Simulation summary

Q: What does optPBE-vdW give for Au2SnBi intermetallic (space group Amm2, orthorhombic)?
A: The calculated band gap is 0.00 eV.

Task: estimate the hybrid DFT (HSE06) result for Li2TlGaSe2Te2 (space group P1).
Answer: calculated band gap 0.49 eV

Q: What does DFT (PBEsol) give for the titanium ruthenium germanide Ti3Ru4Ge4 (space group Immm, orthorhombic)?
A: The volume is 15.2 Å³/atom.

Task: estimate the optB86b-vdW result for TiNb4C4 (space group I4/m) (-1% uniaxial strain along [110]).
Answer: calculated band gap 0.00 eV

Task: estimate the PBE0 result for Ruddlesden-Popper Ba4Zr3S10 (space group I4/mmm, tetragonal) (-1.5% uniaxial strain along [110]).
Answer: volume 26.1 Å³/atom

Q: What does DFT (PBEsol) give for the cesium uranium copper selenide CsUCuSe3 (space group Cmcm, orthorhombic) (+1% biaxial strain in the (100) plane)?
A: The volume is 28.4 Å³/atom.
Experiment gives unstrained CsUCuSe3 (Cmcm) a volume of 29.22 Å³/atom (153 K, diffraction).

Task: estimate the MACE-MPA-0 (machine-learned potential) result for RuIr8 intermetallic (space group I4/mmm, tetragonal) (-1.5% uniaxial strain along [100]).
Answer: energy relative to the unstrained cell 6.593 meV/atom and uniaxial stress, positive in tension -10.04 GPa

Task: estimate the HSEsol result for Hf4Se7Te (space group P3m1, trigonal).
Answer: calculated band gap 0.00 eV

Q: What does MS0 give for CrNi6Pb intermetallic (space group P4/mmm, tetragonal) (remark: doubtful)?
A: The volume is 12.1 Å³/atom.

Task: estimate the DFT (r2SCAN) result for the tantalum boride Ta3B2 (space group P4/mbm, tetragonal) (-1.5% biaxial strain in the (110) plane).
Answer: volume 12.4 Å³/atom

Task: estimate the rev-vdW-DF2 result for the vanadium hafnium tantalum sulfide VHfTaS6 (space group R3, rhombohedral).
Answer: net magnetic moment 0.21 μB/atom

Task: estimate the DFT (PBEsol) result for Mg2Co2Si (space group P4/mbm).
Answer: lowest optical phonon at the zone centre (negative if imaginary) 127.3 cm⁻¹